1. Cd3S2Se (C2/m), -2.4% biaxial strain in the (001) plane: DFT-PBEsol longest Se bond length in the first coordination shell 2.820 angstrom, out-of-plane strain ε⊥ for the (001) orientation 2.320 %
2. CuNdO2 (I41/amd), on the lattice of NaNdO2: DFT-HSE06 largest atomic spin magnetic moment 2.894 Bohr magnetons
3. TiTaC2 (R-3m): MACE-MPA-0 (machine-learned potential) atomic volume 10.7 Å3/atom
4. ScGe2SbS5 (P3m1): rVV10 (remark: without LO-TO splitting) highest Γ-point phonon frequency 313 cm⁻¹
5. Ba2CdSnH8 (P4mm): PBE+D3(BJ) ρ_calc 5.015 g/cm3, mean nearest-neighbour (NN) spacing 2.189 angstrom, unit-cell edge length a 4.125 angstrom, length of lattice vector c 9.998 angstrom, mean distance d_avg of the 5 nearest atoms from the Cd site 2.037 angstrom
6. Cu2AlGaO4 (P312): mBJ calculated Eg 1.78 eV; vs experiment: CuAl0.5Ga0.5O2 (alloy, R-3m): band gap = 2.84 eV (optical absorption)
7. Zr2Mo5CrN8 (P2/m), at 3 GPa: WC calculated Eg 0.00 eV
8. BiSbSe2Te, sheet, -1% biaxial strain in its plane: SCAN electron affinity χ 4.75 eV